First-principles data

## AlCuGeTe₄ (I4̄, tetragonal)
hybrid DFT (HSE06) results
total magnetic moment per atom: 0.00 Bohr magnetons per atom

## W2GaC (P63/mmc)
r²SCAN, from the Fermi surface results
average plasma frequency ω_p: 5.95 eV

## Ag₂GeTe₂S (Cmc2₁, orthorhombic)
DFT (r2SCAN) results
λ (r2SCAN, 0.1 holes/atom): 0.98
r2SCAN logarithmically averaged phonon energy ħω_log at a doping of 0.1 holes per atom: 2.7 meV
superconducting critical temperature T_c at a hole doping of 0.1 per atom (anisotropic theory, r2SCAN): 2.1 K
superconducting critical temperature T_c at a hole concentration of 0.1 per atom in r2SCAN: 2.0 K

## B2 GaCo
r²SCAN, from the optical spectrum results
intraband plasma energy ħω_p: 4.63 eV

## double perovskite Ba2MgWO6 (Fm-3m)
r²SCAN with the gap of HSE06, with independent particles results
maximum principal index of refraction at λ = 450 nm: 2.19

## CoFe₇ (R3̄m, rhombohedral)
DFT (r2SCAN) results
maximum local magnetic moment: 2.89 Bohr magnetons
μ_0M: 2.56 T
abs(P(E_F)): 61 %
energy gain of the FM state over the most stable alternative spin configuration: 149 meV per magnetic atom

## LaBa₄O₅ (I4, tetragonal)
DFT (r2SCAN) results
total magnetic moment per atom: 0.00 Bohr magnetons per atom

## chalcopyrite AlAgTe₂
a thermal average over PBEsol's bands (fitted to HSE06's, with spin-orbit coupling) results
electron conductivity effective mass (HSE06): 0.152 mₑ
conductivity effective mass of holes from the HSE06 band structure: 0.551 mₑ

## olivine-type MnCaSiO₄, pH: 7
a Pourbaix diagram (r²SCAN+U, with tabulated energies of ions and oxides) results
ΔG_pbx (pH 7, 1.23 V): 0.23 eV atom⁻¹
fraction of non-O, non-H atoms dissolved or released as gas at pH 7 and 1.23 V: 67 %
volume of oxygen-bearing solid decomposition products relative to the original volume at 1.23 V and pH 7: 0.3

## HgAg₂SiSe₂S₂ (Pmn2₁, orthorhombic)
r²SCAN+rVV10 with independent particles and HSE06's gap, at long wavelengths results
static birefringence Δn (IPA): 0.195
n(0) (IPA): 2.66

## ordered Hg₀.₂Cd₀.₈S (I4̄m2, tetragonal)
DFT (r2SCAN) results
r2SCAN Boltzmann-transport lattice thermal conductivity κ_l along the best-conducting direction at 300 K: 2.86 W/(m K)

## ordered Ta₀.₇₅Nb₀.₂₅C (Cmmm, orthorhombic)
r²SCAN, with independent particles results
optical constant k of the film at 365 nm: 1.34
film n at 365 nm: 2.71